DFT results

trigonal YScInN₃ in #156, +1.2% shear deformation between [112̄0] and [0001]
functional: AM05
remark: doubtful
electron effective mass m*: 0.47 m₀

trigonal CdZn₂S₃ in #156
functional: PBE+D3(BJ)
calculated smallest valence-to-conduction band gap at the same k-point: 1.398 eV

hexagonal ordered ZnS₀.₅Se₀.₅ in #186
functional: HSE06 hybrid DFT
calculated VBM–CBM gap: 2.73 eV

MoNbRe2 in C2/m
functional: r2SCAN meta-GGA
average of the 8 shortest interatomic distances from the Mo site: 2.730 Å

rhombohedral BiFe₂AlO₆ in #146
functional: DFT (PBE)
formation energy per atom: -1.59 eV/atom

hexagonal BaPtSn in #187
functional: DFT (PBEsol)
D_calc: 8.622 g/cm^3
⟨d_NN⟩: 2.959 Å
unit-cell edge length a: 4.608 Å
lattice parameter c: 4.726 Å
average of the 3 shortest interatomic distances from the Sn site: 2.660 Å

hexagonal Lu₈Te in #189, uniaxial strain ∥ [112̄0]: -1%
functional: PET-OMat-S (machine-learned potential)
atomic volume: 28.7 Å^3/atom
experimental value: unstrained Lu8Te (P-62m): volume = 28.74 Å³/atom (diffraction)

AlB2-type yttrium diboride, -3% strain along [112̄0], no Poisson relaxation
functional: PET-MAD-S 1.6 (machine-learned potential)
lowest zone-centre optic mode frequency (negative when imaginary): 325.7 cm-1

ZnGeO2 in Cmc21, at 3 GPa
functional: rev-vdW-DF2
calculated smallest valence-to-conduction band gap at the same k-point: 2.113 eV

AlBAs₂, sheet
functional: PBE0@PBE
calculated VBM–CBM gap: 2.86 eV

WO2 in P63/mmc
functional: rVV10
lowest zone-centre optic mode frequency (negative when imaginary): 23.27 cm-1

orthorhombic TiVSi₂ in #47
functional: PET-MAD-S 1.6 (machine-learned potential)
remark: without LO-TO splitting
top zone-centre optical mode: 442 cm-1

WTeReO9 in P3m1
functional: DFT (PBE)
remark: doubtful: it includes the strain energy of another functional's geometry
formation energy per atom: -1.39 eV/atom

Sc2In in P63/mmc, -1.2% biaxial strain in the (10-10) plane
functional: PET-OMAD-S (machine-learned potential)
E_strained − E_unstrained: 2.321 meV/atom
mean in-plane stress σ_∥ (positive = tensile): -1.442 GPa

tetragonal Ca₃BN₃ in #123, uniaxial strain ∥ [100]: +2.25%
functional: PET-OMat-S (machine-learned potential)
atomic volume: 15.0 Å^3/atom
experimental value: unstrained Ca3BN3 (P4/mmm): volume = 14.78 Å³/atom (diffraction)

ZrO2 in Pbcn
functional: HSE06@PBE
calculated VBM–CBM gap: 6.28 eV
experimental value: ZrO2 (phase not stated): band gap = 5.8 eV